DFT results

At the DFT (LDA) level, Sn2SSe (space group Amm2) shows a calculated lowest direct band-gap energy E_dir of 0.525 eV.
At the PBE+D3(BJ) level, the (110) surface of zinc-blende InN (slab thickness = 5.3 Å) shows a calculated lowest direct band-gap energy E_dir of 0.768 eV. When bulk InN (zincblende, F-43m) is measured, the band gap is 0.61 eV (direct).
According to DFT-PBE, the (100) surface of anatase HfO2 (slab thickness = 8.0 Å) has a calculated lowest direct band-gap energy E_dir of 4.607 eV. In the lab, bulk HfO2 (monoclinic, P21/c) shows a smallest direct gap of 5.61 eV (powder, 300 K, diffuse reflectance).
At the DFT-r2SCAN level, the (001) surface of HfZrO4 (space group P-421m) (19.3 Å film) shows a calculated lowest direct band-gap energy E_dir of 4.073 eV.